Computed values

Formula  Space group  System  Theory  Remark  Result  lab value
sodium tantalum fluoride NaTaF6  #225  -  r2SCAN  -  formation energy -3.5 eV/atom  -
HfSnS2Se2  #8  uniaxial strain ∥ [001]: -4.5%, transverse dimensions constant  LDA  -  theoretical band gap 0.0 eV  -
GeSnTeSe  #8  -  HSE03  -  theoretical band gap 0.5 eV  -
MoPt2-type VNi2  -  -0.8% isotropic strain within the (010) plane  PBEsol+DMFT  -  largest lasting moment of a d shell in the paramagnet 0.214 μB; largest instantaneous moment of a d shell 1.897 μB; mass enhancement of the quasiparticles 1.393  -
half-Heusler ScPdBi  -  -  PET-OMAD-S (machine-learned potential)  -  shear modulus (Hill average) 40.89 GPa; Young's modulus (Hill average) 106.8 GPa; elastic constant C11 136.0 GPa; elastic constant C12 69.68 GPa; elastic constant C44 47.04 GPa; Poisson's ratio (Hill average) 0.306  -
FrKF2  R-3m  -3.6% biaxial strain in the (0001) plane, other dimensions held  PBEsol  -  lowest optical phonon at the zone centre (negative if imaginary) 71.72 cm⁻¹; mean electronic relative permittivity 2.511; long-wavelength refractive index (mean over directions) 1.585; birefringence (extraordinary less ordinary index) -0.046  -
SrBe2PAs  #107  -  SevenNet-0 (machine-learned potential)  -  elastic constant C44 22.15 GPa; Poisson's ratio (Hill average) 0.338; longitudinal speed of sound in a polycrystal 4.973 km/s; transverse speed of sound in a polycrystal 2.462 km/s; elastic Debye temperature 316.8 K  -
iron germanide Fe9Ge  #12  P = 20 GPa  LDA  -  theoretical band gap 0.0 eV  -
Mg4PdGa  I422  -  revTPSS  doubtful: it includes the strain energy of another functional's geometry  formation energy -0.3 eV/atom  -
calcium magnesium sulfide CaMgS2  #123  +1.2% isotropic strain within the (001) plane  HSE06  -  theoretical band gap 3.1 eV  -
In4NPAs2  #160  -2% strain applied along the [1-100] axis  HISS  -  energy relative to the unstrained cell 2.502 meV/atom; uniaxial stress, positive in tension -1.761 GPa  -
CuAg3In2  P2/m  -  r2SCAN  -  mean distance from the Cu site to its 12 nearest neighbours 2.896 Å  -
Sr2PbO4  P21/m  -  PBEsol  -  volume 18 Å³/atom  Sr2PbO4 (Pbam): volume 15.47 Å³/atom (diffraction)
beryllium zinc sulfide BeZnS2  #156  -  r2SCAN  -  volume 17 Å³/atom  -
Cs2NaInH6  Fm-3m  at 4.5 GPa  PBEsol+D3(BJ)-ATM  -  volume 14 Å³/atom  -
C2NbMo3  P-3m1  -  r2SCAN  -  density 8.721 g/cm³; mean distance to the nearest neighbour 2.126 Å; lattice constant a 6.149 Å; lattice constant c 4.707 Å; mean distance from Mo to its 3 nearest neighbours 2.120 Å; mean distance from Nb to its 3 nearest neighbours 2.163 Å  -
ZrPbO4  I41/a  -  PET-OMat-S (machine-learned potential)  -  elastic constant C11 304.2 GPa; elastic constant C12 103.0 GPa; elastic constant C13 84.49 GPa; elastic constant C33 215.2 GPa; elastic constant C44 25.46 GPa  -
yttrium scandium sulfide Y3ScS6  #8  -  HSE06+D3(BJ)  -  formation energy -2.4 eV/atom  -
moissanite-6H (SiC)  -  +0.5% isotropic strain within the (10-10) plane  PBEsol+D3(BJ)  -  energy relative to the unstrained cell 0.844 meV/atom; mean in-plane stress, positive in tension 2.765 GPa  -
ScIrRhGa  F-43m  on the lattice of ScIrCoGa  r2SCAN  -  mean distance to the nearest neighbour 2.637 Å; mean distance from the Rh site to its 8 nearest neighbours 2.637 Å  -
titanium niobium oxide TiNbO4  #119  -  vdW-DF2  -  magnetic moment 0.1 μB/atom  -
La2O2Se  #139  -0.5% isotropic strain within the (001) plane  r2SCAN  -  energy relative to the unstrained cell 0.674 meV/atom; mean in-plane stress, positive in tension -0.916 GPa  -
layered hexagonal MgMoN2  -  -1% strain applied along the [0001] axis  r2SCAN  -  mean transverse strain 0.126 %  -
FrCsAgGaF6  #216  -  HSE06  doubtful: it includes the strain energy of another functional's geometry  energy of mixing from Fr2AgGaF6 and Cs2AgGaF6 in the Fm-3m structure 0.710 meV/atom  -